Benchmark for C12H10Br2 (C2/c)

Volume
- calculated, r2SCAN+rVV10: 10.41 Å³/atom
- experiment: 10.94 Å³/atom (133 K, diffraction)